{"formula": "Li3In2", "sg": "R-3m, No. 166", "xc": "vdW-DF-C09", "cell volume per atom [Å3/atom]": 18.8, "measured": "volume = 19.18 Å³/atom (diffraction)"}
{"formula": "TaNbS5", "sg": "Amm2, No. 38", "xc": "DFT-PBE", "formation energy from the elements [eV per atom]": -0.63}
{"formula": "W3Ti4MoSi8", "sg": "Pm, No. 6", "case": "under biaxial strain of -0.8% in the (010) plane", "xc": "DFT-r2SCAN", "cell volume per atom [Å3/atom]": 14.2}
{"formula": "potassium tantalum oxide", "sg": "Pm-3m, No. 221", "xc": "BLYP", "cell volume per atom [Å3/atom]": 13.4, "measured": "volume = 12.69 Å³/atom (298 K, diffraction)"}
{"formula": "hexagonal barium titanium oxide", "case": "ε_[0001] = +2%, uniaxial", "xc": "DFT-PBE", "average transverse strain [%]": -0.429}
{"formula": "ordered Ge0.25Si0.75O2", "sg": "C2/m, No. 12", "xc": "LDA (VWN)", "CBM effective mass [m_0]": 0.47}
{"formula": "PtPdSi2", "sg": "P21/m, No. 11", "case": "under biaxial strain of -3% in the (001) plane", "xc": "r²SCAN+rVV10", "computed VBM–CBM gap [eV]": 0.00}
{"formula": "Mo2Pt4NiSi5", "sg": "Pm, No. 6", "xc": "r²SCAN+rVV10", "electronic density of states near the Fermi level (within about 0.4 eV) [states/eV per atom]": 0.435}
{"formula": "TiSnS2Se2", "sg": "P3m1", "case": "on the lattice of ZrSnS2Se2", "xc": "rev-vdW-DF2", "average nearest-neighbor distance [Å]": 2.607, "average distance from the Ti site to its 6 nearest neighbors [Å]": 2.605}
{"formula": "Mn3Fe3Cd2", "sg": "P-6m2, No. 187", "xc": "DFT-r2SCAN", "remark": "doubtful: it includes the strain energy of another functional's geometry", "formation energy from the elements [eV per atom]": 0.52}
{"formula": "BaPSe3", "sg": "P21/c, No. 14", "case": "ε_[001] = -0.8%, uniaxial", "xc": "DFT-PBE", "unit-cell parameter a [Å]": 7.136, "b lattice parameter [Å]": 8.174, "cell parameter along the c axis [Å]": 12.38, "D_calc [g cm⁻³]": 4.478, "average nearest-neighbor distance [Å]": 2.433, "minimum distance from P to its nearest neighbors [Å]": 2.201, "measured": "BaPSe3 (P21/c): a = 7.046 Å (single crystal, single-crystal X-ray diffraction, on the paper's own axes)"}
{"formula": "YInSc4Al2N8", "sg": "Cm, No. 8", "xc": "RPBE", "reciprocal of the direction-averaged inverse hole effective mass [m_0]": 2.461}
{"formula": "Mo4STe7", "sg": "Cm", "xc": "vdW-DF-cx", "CBM effective mass [m_0]": 0.65}
{"formula": "YLaN2", "sg": "P4/mmm, No. 123", "xc": "PET-MAD-S 1.6 (machine-learned potential)", "cell volume per atom [Å3/atom]": 16.5}
{"formula": "SrMgH4", "sg": "Cmc21, No. 36", "case": "at 2 GPa", "xc": "r²SCAN+D3(BJ)", "cell volume per atom [Å3/atom]": 11.6}
{"formula": "CuZnSe2", "sg": "R3m", "case": "+2% biaxial strain in the (0001) plane", "xc": "DFT-r2SCAN", "unit-cell parameter a [Å]": 3.993, "cell parameter along the c axis [Å]": 19.05, "D_calc [g cm⁻³]": 5.431, "average nearest-neighbor distance [Å]": 2.416, "minimum distance from Cu to its nearest neighbors [Å]": 2.401, "maximum distance from Cu to its first-shell neighbors [Å]": 2.416}
{"formula": "Cd2SnO4", "sg": "Fd-3m", "xc": "DFT-PBE", "remark": "doubtful: the gap is so narrow that the bands may be crossed or inverted", "computed VBM–CBM gap [eV]": 0.09}
{"formula": "AgHg2N", "sg": "P4/mmm", "xc": "SevenNet-0 (machine-learned potential)", "cell volume per atom [Å3/atom]": 25.3}
{"formula": "LuLaRu6Sn4", "sg": "P6/mmm, No. 191", "case": "at 3 GPa", "xc": "DFT-PBE", "net magnetic moment μ [μB/atom]": 0.12}
{"formula": "ordered Ge0.0625Si0.9375", "sg": "Amm2, No. 38", "case": "under biaxial strain of -1.6% in the (010) plane", "xc": "PBE0@PBE", "computed minimum direct energy gap [eV]": 1.481}
{"formula": "Cu2FCl", "sg": "P4/mmm", "xc": "PET-MAD-S 1.6 (machine-learned potential)", "remark": "without LO-TO splitting", "highest optical phonon frequency at Γ [cm-1]": 315}
{"formula": "TiCo2Be", "sg": "Fm-3m, No. 225", "xc": "PET-OMat-S (machine-learned potential)", "Voigt–Reuss–Hill shear modulus [GPa]": 101.7, "Hill Young's modulus E_H [GPa]": 257.9, "elastic tensor component C11 [GPa]": 320.9, "elastic tensor component C12 [GPa]": 116.7, "elastic tensor component C44 [GPa]": 101.5, "Poisson's ratio from the Hill-averaged bulk and shear moduli": 0.267}
{"formula": "HfO2", "sg": "P42/nmc", "case": "+2% uniaxial strain along [001]", "xc": "GW (G0W0@PBE)", "computed minimum direct energy gap [eV]": 6.370, "measured": "unstrained HfO2 (phase not stated): smallest direct gap = 5.9 eV"}
{"formula": "SnSeTe", "sg": "P3m1, No. 156", "case": "at 2 GPa", "xc": "DFT-PBE", "D(E_F) [states/eV per atom]": 0.483, "Fermi-surface average of v_F [10⁵ m/s]": 6.985}